Ta2Mo2Se5Te3 [P3m1, no. 156], substitutional Bi on the Te site (Bi_Te) (site 1 of 3), 1 out of 9 / rVV10 / substitution energy: 1.12 eV
ZrPd9Au2 [P4/mmm, no. 123], substitutional Ag on the Au site (Ag_Au), 1 out of 4 / BLYP / density of states within about 0.4 eV of the Fermi level: 0.838 states/eV per atom
I (elemental iodine) [Cmcm, no. 63], substitutional Te (Te_I) (site 2 of 2), 1 out of 32 / MN15 (remark: doubtful) / computed widest gap near the Fermi level: 2.522 eV / computed gap between filled and empty levels: 2.522 eV [experiment: undoped I (Cmce): band gap = 1.3 eV]
Cs2SCl4Br2 [I4/mmm], (101) surface, 11.9 Å film / WC / electron affinity: 3.84 eV